{"formula": "Eu2Ti2O7 pyrochlore", "xc": "r²SCAN", "volume [Å³/atom]": 12.1, "lab value": "volume = 12.08 Å³/atom (293 K, diffraction)"}
{"formula": "RbSc3S4", "sg": "P63/mmc", "xc": "r2SCAN+rVV10", "elongation of the equilibrium shape": 1, "flatness of the equilibrium shape": 1.38, "share of the equilibrium shape on its main form of face [%]": 36, "mean surface energy of the equilibrium shape [J/m²]": 0.81, "formation energy of a 5 nm particle [eV per atom]": -1.947, "sphericity of the equilibrium shape": 0.91}